DFT results

Crystal	Space group	System	Theory	Remark	Result	experiment
rock-salt ZrC	Fm-3m	-	DFT (LDA)	-	D(E) averaged from about 0.2 eV below to about 0.2 eV above EF 0.157 states/eV per atom; ⟨vF⟩ 5.543 10⁵ m/s	-
RuCuAl₄	#123	Pt-for-Cu substitution (Pt_{Cu}), 12.5% Pt substitution	DFT-PBE	-	a 4.306 Å; c lattice constant 5.468 Å; doped-site bond distance d_avg, averaged over the 10 nearest neighbours 2.629 Å; volumetric strain based on volume per atom 0.348 %	-
(112̄0)-oriented BaCa₂S₃ surface	#164	film 8.3 angstroms in thickness	HSE06@PBE	-	computed min. direct gap 3.375 eV	-
(111)-oriented bcc In surface	-	film 5.5 angstroms in thickness	WC	doubtful	D(E) averaged from about 0.2 eV below to about 0.2 eV above EF 0.554 states/eV per atom	-
Cd6SSe5	R3	Sb substituting for Cd (site 1 of 4), 1 in 12	DFT-r2SCAN	-	a 7.494 Å; c lattice constant 21.17 Å; doped-site bond distance d_avg, averaged over the 4 nearest neighbours 2.862 Å; volumetric strain based on volume per atom 1.428 %	-
CdHg₂Te₃	#156	Sb-for-Te substitution (Sb_{Te}) (next to 1 Cd and 3 Hg), 1 out of 12	PET-OMat-S (machine-learned potential)	-	ΔE_sub 0.91 eV	-
thortveitite-type Cu₂P₂O₇	-	-	DFT-PBE	-	computed Eg 0.00 eV	-
GaAl4As5	Cm	(010) surface, 6.0 Å film	DFT-r2SCAN	-	IP 5.58 eV	-
WTi₂VO₈	#35	-	DFT-r2SCAN	-	D(E) averaged from about 0.4 eV below to about 0.4 eV above EF 0.340 states/eV per atom; spin polarisation of the electronic states near the Fermi level 70.10 %; maximum site-projected spin moment 1.498 μB	-
Ba₂YNbO₆	#225	-	HSE06@PBE	-	computed min. direct gap 4.818 eV	band gap = 3.8 eV (powder, diffuse reflectance)
Ba₄Ta₂O₉	#176	neutral missing Ba atom (v_{Ba}) (site 2 of 3), 30 atoms per supercell	DFT-PBEsol	-	total spin magnetic moment of the cell 1.998 μB; maximum site-projected spin moment 0.269 μB	-
(111)-oriented Cs₂GeCl₆ surface	#225	film 17.1 angstroms in thickness	DFT (LDA)	-	IP 6.68 eV	-
Nb₂CS₂	-	ultrathin sheet	DFT-PBEsol	-	E_vac − EF 5.69 eV	-
(100)-oriented Hf₂Al₃ surface	#43	film 4.7 angstroms in thickness	DFT-r2SCAN	-	D(E) averaged from about 0.2 eV below to about 0.2 eV above EF 0.750 states/eV per atom	-
ordered Sn₀.₅Si₀.₅O₂	#109	-	MACE-MPA-0+D3(BJ) (machine-learned potential)	doubtful: the cell and its end members may not have kept one structure	SnO₂–SiO₂ mixing energy (P42/mnm endmembers as reference) 124.2 meV per atom	-
AgAl₆	#12	-	DFT-PBEsol	-	shortest interatomic distance 2.759 Å	-